{"formula": "CuBrCl", "sg": "Cmc21", "xc": "r2SCAN+D4", "formation energy from the elements [eV/atom]": -0.6}
{"formula": "OsNaF6", "sg": "Fm-3m", "xc": "r2SCAN", "average volume per atom [Å³ per atom]": 18}
{"formula": "TaCoSr2O6", "sg": "Fm-3m", "xc": "HSE06", "computed smallest valence-to-conduction band separation at the same k-point [eV]": 3.99}
{"formula": "ordered Rb0.5Na1.5PdC2", "sg": "P21/m", "xc": "r2SCAN+rVV10", "magnetic moment [μB/atom]": 0.0}
{"formula": "UCoC2", "sg": "P4/nmm", "xc": "r2SCAN", "maximum magnetic moment on an individual atom [μ_B]": 1.01, "μ_0M_s [T]": 0.00, "absolute spin polarisation at the Fermi level [%]": 0.0, "ferromagnetic stabilization energy relative to the lowest competing magnetic order [meV per magnetic atom]": -39}
{"formula": "TiSrF6", "sg": "R-3m", "xc": "r2SCAN", "average volume per atom [Å³ per atom]": 13}
{"formula": "Ni3CdCs4F12", "sg": "R-3m", "xc": "r2SCAN+U", "average volume per atom [Å³ per atom]": 17, "experiment": "volume 16.70 Å³/atom (diffraction)"}
{"formula": "Nb6LaSe8", "sg": "R-3", "xc": "PBE", "average volume per atom [Å³ per atom]": 22}
{"formula": "FrCuF3", "sg": "Pbcn", "xc": "r2SCAN", "remark": "the magnetic order is undecided", "maximum magnetic moment on an individual atom [μ_B]": 0.75, "μ_0M_s [T]": 0.12, "ferromagnetic stabilization energy relative to the lowest competing magnetic order [meV per magnetic atom]": 0.0}
{"formula": "ZnSiO3", "sg": "Cc", "case": "NM calculation", "xc": "r2SCAN", "ρ_calc [g/cm³]": 3.53, "cohesive energy per atom [eV/atom]": 5.32, "experiment": "ZnSiO3 (amorphous): density 3.86 g/cm³ (glass)"}
{"formula": "Co3Pt", "sg": "Pm-3m", "xc": "PBE", "ρ_calc [g/cm³]": 12.57, "energy relative to competing phases [meV atom⁻¹]": 42, "cohesive energy per atom [eV/atom]": 5.20, "density of states at the Fermi energy [per eV per atom]": 1.31}
{"formula": "Mg3As2Cl12", "sg": "P3", "xc": "HSE06", "computed smallest valence-to-conduction band separation at the same k-point [eV]": 5.05}
{"formula": "HfYbO3", "sg": "R3c", "xc": "HSE06", "computed band gap [eV]": 2.1}
{"formula": "PaCsF6", "sg": "Cmme", "xc": "HSE06", "computed smallest valence-to-conduction band separation at the same k-point [eV]": 6.27}
{"formula": "ScGd3O6", "sg": "R-3", "xc": "PBE", "ρ_calc [g/cm³]": 6.82, "energy relative to competing phases [meV atom⁻¹]": -5, "cohesive energy per atom [eV/atom]": 6.88}
{"formula": "Au3CsP2H2", "sg": "P-3m1", "xc": "r2SCAN+rVV10", "average volume per atom [Å³ per atom]": 25}
{"formula": "V2Cr3O8", "sg": "P1", "xc": "r2SCAN", "magnetic moment [μB/atom]": 0.0}
{"formula": "Cu2IO6", "sg": "C2/c", "xc": "r2SCAN+rVV10", "computed smallest valence-to-conduction band separation at the same k-point [eV]": 0.40}
{"formula": "ZnBa2F6", "sg": "I4/mmm", "xc": "r2SCAN+rVV10", "formation energy from the elements [eV/atom]": -3.7}
{"formula": "MgSiSe3", "sg": "P21", "xc": "r2SCAN+rVV10", "magnetic moment [μB/atom]": 0.0}
{"formula": "LiMnBi", "sg": "P4/nmm", "xc": "r2SCAN+rVV10", "computed smallest valence-to-conduction band separation at the same k-point [eV]": 0.95}
{"formula": "FeO", "sg": "P-1", "xc": "r2SCAN+U", "formation energy from the elements [eV/atom]": -1.4, "experiment": "FeO (wustite, Fm-3m): formation enthalpy -63.7 kcal/mol (298 K)"}
{"formula": "TaRbTeO6", "sg": "Imma", "xc": "an optimally tuned hybrid (PBE-based)", "tuned fraction of short-range exact exchange [%]": 24.2, "quadratic spread of the Wannier function used to tune the functional [Å²]": 1.12}
{"formula": "Li2MoTcO6", "sg": "R3", "xc": "r2SCAN", "magnetic moment [μB/atom]": 0.0}
{"formula": "Be4Co3As", "sg": "R-3m", "case": "NM calculation", "xc": "r2SCAN", "ρ_calc [g/cm³]": 6.43, "cohesive energy per atom [eV/atom]": 4.10, "density of states at the Fermi energy [per eV per atom]": 0.461}
{"formula": "GdU2O5F", "sg": "Imm2", "xc": "HSE06", "magnetic moment [μB/atom]": 0.3}
{"formula": "UO3H3Cl", "sg": "R3m", "xc": "the learned potential PET-OMATPES, at its own relaxed structure and not DFT's", "volume after relaxation with a machine learning potential [Å³ per atom]": 11.62, "formation energy ΔE_f with structures relaxed and evaluated by a machine-learned interatomic potential [eV/atom]": -1.898, "formation energy with respect to competing phases, with relaxations and energies from the same ML interatomic potential [meV atom⁻¹]": 69}
{"formula": "CoH", "sg": "P63/mmc", "xc": "r2SCAN", "maximum magnetic moment on an individual atom [μ_B]": 1.53, "μ_0M_s [T]": 1.41, "absolute spin polarisation at the Fermi level [%]": 76, "ferromagnetic stabilization energy relative to the lowest competing magnetic order [meV per magnetic atom]": 34.7, "experiment": "CoH (Fm-3m): ordered moment 1.3 μB (powder, for Co)"}
{"formula": "Co7Hf4Ge6", "sg": "Im-3m", "xc": "PBE", "formation energy from the elements [eV/atom]": -0.6}
{"formula": "PbPt2Y2", "sg": "P4/mbm", "xc": "r2SCAN", "magnetic moment [μB/atom]": 0.0}
{"formula": "VBr3", "sg": "P-31m", "case": "double counting: following, kelvin: 600", "xc": "PBEsol+DMFT at 600 K, paramagnetic", "max. long-lived local moment m_z (DMFT, PM phase) [μ_B]": 2.1}
{"formula": "12R-Mn3CeBa4O12", "xc": "r2SCAN", "ρ_calc [g/cm³]": 6.22, "energy relative to competing phases [meV atom⁻¹]": -21, "cohesive energy per atom [eV/atom]": 5.64}